Tl2CdSnTe4 (space group I-42m) by HSE06 => calculated band gap 1.00 eV
orthorhombic SrFeCuAs2 (space group No. 66) by r²SCAN => shear modulus of elasticity 29 GPa, Young's modulus E 76 GPa
UCo (space group I213) by r2SCAN, at 300 K with vibrations => r2SCAN volume at 300 K including vibrational effects 15.45 Å^3/atom; vs measured: volume = 16.05 Å³/atom (diffraction)
rhombohedral CuBe (space group No. 166) by PBEsol => net magnetic moment μ 0.00 μB/atom
tetragonal CuAuWTe4 (space group No. 112) by r²SCAN => formation energy -0.06 eV per atom
PF3 (space group P213) by r2SCAN+rVV10 => net magnetic moment μ 0.00 μB/atom
orthorhombic MnTiGeO5 (space group No. 62) by r2SCAN+U => volumetric mass density 4.28 g/cc, signed distance to the hull of all other phases (positive above) 17 meV atom⁻¹
ZnGa4Se5 (space group P-3m1) by HSE06+D3 => ε(0) 8.9